DFT results

Calculations on CsAu3O2 (space group P-3m1) with PBEsol yield a crystallographic density Dx of 8.233 g/cm^3, an average nearest-neighbour interatomic distance of 2.307 Å, a lattice parameter a of 5.927 Å, a cell parameter along the c axis of 5.010 Å and an avg. NN distance at the O site (3 neighbors) of 2.027 Å.

With PBEsol, we obtain for 2H-SiC a crystallographic density Dx of 3.214 g/cm^3, an average nearest-neighbour interatomic distance of 1.884 Å, a lattice parameter a of 3.078 Å, a cell parameter along the c axis of 5.050 Å and an avg. NN distance at the C site (4 neighbors) of 1.888 Å. When it is measured, the density is 3.2 g/cm³ (2H wurtzite, single crystal, X-ray density, X-ray diffraction) and a = 3.079, c = 5.053 Å (2H wurtzite, single crystal, X-ray diffraction).

Calculations on Li2AgSb (space group Fm-3m) with LDA yield a crystallographic density Dx of 6.260 g/cm^3, an average nearest-neighbour interatomic distance of 2.758 Å, a lattice parameter a of 6.369 Å and an avg. NN distance at the Sb site (8 neighbors) of 2.758 Å.

With r2SCAN, we obtain for perovskite CaMnO3 (space group Pnma) (ferromagnetic (001) planes stacked antiferromagnetically) a crystallographic density Dx of 4.606 g/cm^3 and an average nearest-neighbour interatomic distance of 1.980 Å.

Calculations on 4H hexagonal Ag with LDA yield a crystallographic density Dx of 11.19 g/cm^3, an average nearest-neighbour interatomic distance of 2.820 Å, a lattice parameter a of 2.820 Å, a cell parameter along the c axis of 9.300 Å and an avg. NN distance at the Ag site (12 neighbors) of 2.829 Å. Measurements on it find a = 2.886, c = 10 Å (diffraction). Measurements on Ag (Fm-3m) find a density of 10.5 g/cm³ (bulk).

With PBEsol, we obtain for ordered Hf0.25Zr0.75O2 (space group Pm-3m) a crystallographic density Dx of 7.440 g/cm^3, an average nearest-neighbour interatomic distance of 2.187 Å, a lattice parameter a of 5.059 Å and an avg. NN distance at the Hf site (8 neighbors) of 2.186 Å.

With PBEsol, we obtain for ordered Cs0.5Na0.5F (space group R-3m) a crystallographic density Dx of 4.273 g/cm^3, an average nearest-neighbour interatomic distance of 2.573 Å, a lattice parameter a of 3.717 Å, a cell parameter along the c axis of 18.89 Å and an avg. NN distance at the Cs site (6 neighbors) of 2.885 Å.

With PBEsol, we obtain for PbSnTi2O6 (space group P4/mmm) a crystallographic density Dx of 7.181 g/cm^3, an average nearest-neighbour interatomic distance of 2.114 Å, a lattice parameter a of 3.912 Å, a cell parameter along the c axis of 7.822 Å and an avg. NN distance at the Ti site (6 neighbors) of 1.956 Å.

Calculations on ordered BaHf0.5Zr0.5O3 (space group Fm-3m) (+3% [110] uniaxial strain) with PBE yield a crystallographic density Dx of 6.972 g/cm^3, an average nearest-neighbour interatomic distance of 2.277 Å, a shortest Hf nearest-neighbour distance of 2.089 Å, a distance from Hf to its farthest first-shell neighbor of 2.121 Å and an avg. transverse strain εT of -0.693 %.

Calculations on V4Hf2C5 (space group R-3m) with PBEsol yield a crystallographic density Dx of 8.364 g/cm^3, an average nearest-neighbour interatomic distance of 2.041 Å, a lattice parameter a of 3.298 Å, a cell parameter along the c axis of 39.26 Å and an avg. NN distance at the V site (4 neighbors) of 1.978 Å.

Calculations on Ga2NAs (space group F-43m) with PBEsol yield a crystallographic density Dx of 5.583 g/cm^3, an average nearest-neighbour interatomic distance of 2.114 Å, a lattice parameter a of 10.28 Å and an avg. NN distance at the N site (4 neighbors) of 2.091 Å.

Calculations on Nd2NiO4 (space group I4/mmm) with PBEsol yield a crystallographic density Dx of 7.849 g/cm^3, an average nearest-neighbour interatomic distance of 2.125 Å, a lattice parameter a of 3.830 Å, a cell parameter along the c axis of 11.86 Å and an avg. NN distance at the Ni site (4 neighbors) of 1.915 Å. Experiment gives it a = 3.81, c = 12.31 Å (K2MgF4 type).

Calculations on HfMoNbSe6 (space group P3m1) with rev-vdW-DF2 yield a crystallographic density Dx of 7.064 g/cm^3, an average nearest-neighbour interatomic distance of 2.612 Å, a lattice parameter a of 3.514 Å, a cell parameter along the c axis of 18.48 Å and an avg. NN distance at the Mo site (6 neighbors) of 2.583 Å.

Calculations on ordered Sn0.375Si0.625 (space group P3m1) with PBE yield a crystallographic density Dx of 4.032 g/cm^3, an average nearest-neighbour interatomic distance of 2.507 Å, a lattice parameter a of 4.122 Å, a cell parameter along the c axis of 13.90 Å and an avg. NN distance at the Sn site (4 neighbors) of 2.675 Å.

Calculations on Sc2H3Br3 (space group R32) with PBE+D3(BJ) yield a crystallographic density Dx of 4.340 g/cm^3, an average nearest-neighbour interatomic distance of 2.218 Å, a lattice parameter a of 6.156 Å, a cell parameter along the c axis of 11.63 Å and an avg. NN distance at the H site (2 neighbors) of 1.947 Å.

With PBE, we obtain for ordered Al0.25Ga0.75N (space group Pc) a crystallographic density Dx of 5.285 g/cm^3, an average nearest-neighbour interatomic distance of 1.932 Å, a lattice parameter a of 6.097 Å, a length of lattice vector b of 5.534 Å, a cell parameter along the c axis of 6.097 Å and a conventional-cell β of 116.8 deg.